Calculated properties

Cs2P4S11 (space group C2)
functional: HSE
calculated bandgap: 3.42 eV

Na2TeI6 (space group P-31m)
functional: HSE
calculated bandgap: 2.46 eV

dilithium chromate (space group Fd-3m)
functional: DD-r2SCANH
calculated bandgap: 4.88 eV

strontium diiodide (space group P-3m1)
functional: HSE
calculated bandgap: 4.58 eV

Ca2TiSiO6 (space group P21/c)
functional: HSE
calculated bandgap: 4.46 eV

TiFe7Si2 (space group R-3m)
functional: r2SCAN+rVV10
calculated bandgap: 0.00 eV

Na8ZrO6 (space group R-3)
functional: HSE
calculated bandgap: 4.35 eV

Hg4CdO5 (space group C2)
functional: HSE06+D3
calculated bandgap: 2.32 eV

SrPbF6 (space group R-3)
functional: r2SCAN+rVV10
calculated bandgap: 3.68 eV

YSAG (yttrium scandium aluminium garnet)
functional: DD-r2SCANH with spin-orbit coupling
calculated bandgap: 7.44 eV
measured: band gap 6.0 eV (garnet, 298 K)

molybdenum(III) fluoride (space group R-3c)
functional: r2SCANh
calculated bandgap: 3.74 eV

LuS2 (space group P21/c)
functional: HSE
calculated bandgap: 1.23 eV

Cs4I3Br (space group Pmm2)
functional: HSE
calculated bandgap: 4.62 eV

Li2CuP (space group P63/mmc)
functional: HSEsol
calculated bandgap: 0.00 eV

Zr2CI2 (space group P-3m1)
functional: HSE
calculated bandgap: 0.00 eV

CdBe4Te5 (space group I-4)
functional: DD-RSH-CAM with spin-orbit coupling
calculated bandgap: 2.82 eV

InSBr (space group Pmn21)
functional: GW (G₀W₀@r2SCAN)
calculated bandgap: 3.55 eV

3C-SiC (space group F-43m)
functional: HSE
calculated bandgap: 2.23 eV
measured: band gap 2.3 eV

BaSnS2 (space group P21/c)
functional: HSE
calculated bandgap: 2.37 eV
measured: band gap 2.4 eV (monoclinic)

Mn2ReO7 (space group R-3m)
functional: r²SCAN
calculated bandgap: 0.78 eV

TaTe2 (space group P-3m1)
functional: r2SCAN+D4
calculated bandgap: 0.00 eV
measured: TaTe2 (C2/m): band gap 0 eV (metallic, no gap)

CuHS (space group P213)
functional: HSE
calculated bandgap: 3.21 eV

IrTeI (space group F-43m)
functional: HSE
calculated bandgap: 1.71 eV

IrVO4 (space group I41md)
functional: HSE
calculated bandgap: 0.67 eV

CaCu5-type LaCo5
functional: GGA-PBE
calculated bandgap: 0.00 eV

ScAgSn (space group Ima2)
functional: r²SCAN
calculated bandgap: 0.00 eV

cobalt(IV) fluoride (space group Cmce)
functional: r2SCAN+U
calculated bandgap: 1.02 eV

manganous iodide (space group Ibam)
functional: HSE06+D3
calculated bandgap: 4.02 eV
measured: MnI2 (P-3m1): band gap 4.4 eV (film, 1 layer, scanning tunnelling microscopy and spectroscopy)

NASICON FeTi4(PO4)6
functional: r2SCAN+U
calculated bandgap: 2.37 eV

MgTa2Si2 (space group P4/mbm)
functional: r²SCAN
calculated bandgap: 0.00 eV

Na2Li3B5O10 (space group I-4)
functional: HSE
calculated bandgap: 9.12 eV

Na2NbF6 (space group P42/mnm)
functional: GGA-PBE
calculated bandgap: 0.36 eV